Computed values

1. Pb2UP2O10 (C2/m): HISS (remark: doubtful: it relaxed to a cell whose proportions differ from the given one's by over 8%) V/N 17.1 Å3/atom; vs measured: Pb2UP2O10 (P-1): volume = 15.32 Å³/atom (diffraction)
2. Hf₃MnCo₂ (No. 164): PBEsol V/N 15.2 Å3/atom
3. LaSm₃N₄ (No. 221): r²SCAN V/N 16.7 Å3/atom
4. Ag3YGa2Se6 (I-4): HSE06 V/N 27.0 Å3/atom
5. Nb2Ta4Mo3 (P-3m1): SevenNet-0 (machine-learned potential) V/N 17.4 Å3/atom
6. YBa₂Ag₃O₆ (No. 123), at 8 GPa: r²SCAN V/N 15.8 Å3/atom
7. Zr₂Ti₂IrCu (No. 123): r²SCAN V/N 17.3 Å3/atom
8. LaFe₂Ga (No. 194): PBEsol V/N 18.4 Å3/atom
9. TaNbWMo (No. 129): r²SCAN V/N 16.7 Å3/atom
10. L12 Ti₃Au: r²SCAN V/N 16.7 Å3/atom; vs measured: volume = 17.83 Å³/atom (diffraction)
11. RuNi₅ (No. 38): MACE-MPA-0 (machine-learned potential) V/N 11.5 Å3/atom
12. ordered In₀.₆Al₀.₄P (No. 160): PBEsol V/N 23.3 Å3/atom